Computed values

Crystal; Space group; System; experiment; Theory; Remark; Result
europium hydride bromide; P4/nmm, tetragonal; Na_Eu, doped with 12.5% sodium; -; hybrid DFT (HSE06); -; "theoretical widest gap near the Fermi level 2.197 eV; theoretical gap between filled and empty levels 0.000 eV; net spin moment of the cell 48 μB; largest spin moment on one atom 6.755 μB"
Ca2Fe2Ge2N; C2/m, monoclinic; -; -; DFT (r2SCAN); -; density of states within about 0.4 eV of the Fermi level 0.479 states/eV per atom
LaMn2Rh3; P6/mmm, hexagonal; neutral V_Mn, pure-element reservoirs, 36-atom supercell; -; DFT (PBEsol); -; defect formation energy 1.08 eV
InGaSTe; P-3m1, trigonal; 2D form, 3-layer slab; -; rVV10; -; cleavage energy 0.35 J/m2
elpasolite Cs2NaBiF6; -; -; a = 9.19 Å (diffraction); DFT (r2SCAN); -; lattice constant a 9.144 Å
Ga7AlTe3Se5; P3m1; -; -; r2SCAN+D3(BJ); -; "lattice constant a 3.878 Å; lattice constant c 32.86 Å"
IrPt3Ge4; Pm; neutral Ge vacancy (next to 2 Ge, 1 Ir and 5 Pt), 32-atom cell, from the pure elements; -; DFT (r2SCAN); -; defect formation energy 1.57 eV
Mn4GaAl; -; (100)-oriented slab, approximately 8 Å in thickness, {110}-oriented in the parent tetragonal frame, indium in place of the outermost aluminum; -; DFT (PBEsol); doubtful; work function 4.66 eV